Calculated properties

GGA-PBEsol gives Sn2Cu3Ni3 (P-6m2, #187) (applied [11-20]–[1-100] shear of +4.5%) a density of states N(E) averaged over approximately E_F ± 0.2 eV of 0.516 states/eV per atom, a strain energy of 3.916 meV/atom and a shear stress of 2.193 GPa.
r²SCAN predicts that ordered Ta0.5Nb0.5N (Pmmn, #59) has a formation energy per atom of -1.10 eV per atom.
Experimentally, unstrained ZrBaO3 (Pm-3m) has a volume of 14.73 Å³/atom (diffraction). MACE-MPA-0 (machine-learned potential) predicts that cubic perovskite ZrBaO3 (ε_biax = +2% in the (111) plane) has a mean atomic volume of 15.8 A^3/atom.
r²SCAN predicts that ordered W0.5Mo0.5O3 (Fm-3m, #225) (ε_biax = -2.4% in the (001) plane) has a strain energy of 35.84 meV/atom and a mean in-plane normal stress in the tension-positive convention of -18.31 GPa.
PET-OMAD-S (machine-learned potential) predicts that Al6CuAg (P4/mmm, #123) has a second-order elastic constant C44 of 30.04 GPa.
SevenNet-l3i5 (machine-learned potential) gives GeSi2 (C2/m, #12) (-1.5% strain applied along the [100] axis) a strain energy of 1.605 meV/atom and a longitudinal stress in uniaxial tension (+) or compression (−) of -1.588 GPa.
rev-vdW-DF2 gives W3NbSe5Te3 (Cm, #8) (ε_biax = +2% in the (100) plane) a mean atomic volume of 24.0 A^3/atom.
LDA predicts that Ge7Si (R3) has a density of states N(E) averaged over approximately E_F ± 0.2 eV of 0.170 states/eV per atom.
GGA-PBEsol gives Mg3CdZn2S6 (P3m1) a static dielectric constant ε_0 of 8.0.
GGA-PBEsol predicts that HgSe (P3_121, #152) (at the lattice parameters of HgS) has an average nearest-neighbor distance of 2.741 angstrom and an average of the 6 shortest interatomic distances from the Se site of 2.741 angstrom.
SevenNet-l3i5 (machine-learned potential) gives Zn2MgO3 (Imm2, #44) (ε_biax = +2% in the (001) plane) a mean atomic volume of 12.4 A^3/atom.
SevenNet-l3i5 (machine-learned potential) gives a sheet of In2Te3 (+1% biaxial strain in its plane) a strain energy of 1.057 meV/atom and an average in-plane stress σ_2D (+ tensile, − compressive) of 0.522 N/m.
GGA-PBEsol gives MoHfN2 (Pnnm, #58) (under uniaxial strain of +1% in the [010] direction, other dimensions fixed) a density of states N(E) averaged over approximately E_F ± 0.2 eV of 0.411 states/eV per atom, a strain energy of 2.257 meV/atom and a longitudinal stress in uniaxial tension (+) or compression (−) of 7.193 GPa.
GGA-PBE gives In3ScAl2N6 (P31m) an a-axis length of 5.913 angstrom, a c of 5.492 angstrom, a crystallographic density D_x of 5.266 g/cc, an average nearest-neighbor distance of 1.999 angstrom, a smallest first-neighbour distance of nitrogen of 1.891 angstrom and a maximum first-shell N–neighbour separation r_max of 2.201 angstrom.
GGA-PBE predicts that InGaAsBi (Pmm2, #25) (ε_biax = -2.4% in the (100) plane) has a maximum first-shell As–neighbour separation r_max of 2.671 angstrom and a strain component in the direction normal to (100) of 1.996 %.
PBEsol+SOC gives InAg (R-3m, #166) (remark: doubtful: it includes the strain energy of another functional's geometry) a ΔE (vs. P4/mmm phase) of 4.94 meV/atom.
GFN1-xTB (tight binding) predicts that W6Ta (Fmmm, #69) (ε_biax = +1% in the (010) plane) has a strain energy of 6.238 meV/atom and a mean in-plane normal stress in the tension-positive convention of 5.551 GPa.
GGA-PBE predicts that VF2Cl (P4/mmm) has an a-axis length of 3.890 angstrom, a c of 4.776 angstrom, a crystallographic density D_x of 2.858 g/cc, an average nearest-neighbor distance of 2.056 angstrom, a smallest first-neighbour distance of chlorine of 2.388 angstrom and a maximum first-shell Cl–neighbour separation r_max of 2.388 angstrom.
PET-OMat-S (machine-learned potential) gives VTaS5 (Pm, #6) a mean atomic volume of 22.4 A^3/atom.
When CeO2 (Fm-3m) is measured, the volume is 13.18 Å³/atom (298 K, diffraction). PBE+D3 predicts that fluorite CeO2 has a mean atomic volume of 13.4 A^3/atom.
PET-MAD-S 1.6 (machine-learned potential) gives Sn2CoAu (P3m1, #156) a mean atomic volume of 19.5 A^3/atom.
LDA predicts that NbHf2LuO8 (Cmm2, #35) (remark: doubtful) has a m_e* of 1.05 mₑ.
GFN1-xTB (tight binding) gives ordered Ge0.2Si0.8 (C2/m, #12) (+2% strain applied along the [010] axis) a mean atomic volume of 22.6 A^3/atom.
PET-OMat-S (machine-learned potential) gives Zn2MgTe3 (P3m1, #156) (+1.6% biaxial (11-20) strain at constant perpendicular cell length) a strain energy of 4.493 meV/atom and a mean in-plane normal stress in the tension-positive convention of 1.379 GPa.